Calculated properties

Zn₂CdBeS₂Te₂ (space group Pm, monoclinic)
functional: r²SCAN
volume: 23.9 Å³ per atom

NaCN₄H₃O (space group Pmma, orthorhombic)
functional: r²SCAN+D3(BJ)
volume: 9.9 Å³ per atom
measured: volume = 10.64 Å³/atom (diffraction)

ScHfCoCu (space group F-43m, cubic)
functional: PET-OMat-S (machine-learned potential)
volume: 16.2 Å³ per atom

Mg2Pd3Zn (space group P4/mmm)
functional: GGA-PBEsol
volume: 14.9 Å³ per atom

Li4OBr2 (space group Fmmm)
functional: HSE
volume: 15.0 Å³ per atom

Sc2Ni3Zn (space group P63/mmc)
functional: r²SCAN+rVV10
volume: 13.9 Å³ per atom

PtPdCu2 (space group Fm-3m)
functional: EAM (force field)
volume: 12.9 Å³ per atom

Ir₂AuZn₃ (space group P4/mmm, tetragonal)
functional: r²SCAN
volume: 14.2 Å³ per atom

Ti4Au4Al3Tl (space group P-43m)
functional: HISS
volume: 19.0 Å³ per atom

Au₈AgZn₆ (space group R-3, rhombohedral)
functional: r²SCAN
volume: 17.3 Å³ per atom

ordered Zr₀.₅Ti₀.₅S₂ (space group P2/m, monoclinic)
functional: HSE06+D3
volume: 21.2 Å³ per atom

Ni₆ZnCdO₁₄ (space group R3, rhombohedral)
functional: GAM
volume: 11.6 Å³ per atom